Calculated properties

formula	symmetry	system	experimental value	functional	result
TiWVC2	R3m	+1.2% biaxial strain in the (0001) plane	-	DFT (LDA)	density of states within about 0.2 eV of the Fermi energy 0.441 states/eV per atom
HgPbO3	R32	-1% biaxial strain in the (0001) plane	-	DFT-r2SCAN	strain along the (0001) plane normal 1.274 %
AlN	-	+1.6% uniaxial strain along [0001], other dimensions held	-	DFT-r2SCAN	electron effective mass m* 0.30 m₀
Eu2Pt2NiC6	Cmmm	-	-	PBE+U	E_f 0.61 eV atom⁻¹
GaAl2BN4	Pmm2	-	-	DFT-r2SCAN	directional harmonic mean hole mass ⟨1/mh*⟩⁻¹ 2.250 m₀
ordered TiGa0.5Al0.5	Cmmm	-0.75% uniaxial strain along [010]	-	PET-OMat-S (machine-learned potential)	E(ε) − E(0) 0.319 meV atom⁻¹; σ (uniaxial, tension positive) -0.822 GPa
NiRhAl2	P4/mmm	-	-	PW91	volume 13.0 Å³ per atom
Cd7SSe2Te4	Cm	-	-	SevenNet-0 (machine-learned potential)	E_f -0.54 eV atom⁻¹
PbSnPBi	R3m	at 2 GPa	-	DFT-PBE	relative volume change -7.662 %
ilmenite-type LiNbO3	-	-0.75% biaxial strain in the (0001) plane	unstrained LiNbO3 (R-3): volume 11.26 Å³/atom (diffraction)	PET-OMAD-S (machine-learned potential)	volume 10.9 Å³ per atom
GeSi5	Pmma	at 1.5 GPa	-	DFT-PBE	volume 20.7 Å³ per atom
LiInTe2	R-3m	-	-	DFT-PBEsol	volume 26.2 Å³ per atom
AgTaO3	Pm-3m	-2% biaxial strain in the (001) plane	unstrained AgTaO3 (R3c): volume 12.10 Å³/atom (diffraction)	DFT-PBEsol	volume 12.0 Å³ per atom
HfZrTi4N6	P3m1	-	-	DFT-PBEsol	density of states within about 0.4 eV of the Fermi energy 0.387 states/eV per atom
ordered ZnSn0.5Si0.5O3	R3	-	-	DFT-r2SCAN	calculated band gap 2.82 eV
CdZnTe2	Cm	-	-	DFT-r2SCAN	directional harmonic mean hole mass ⟨1/mh*⟩⁻¹ 0.259 m₀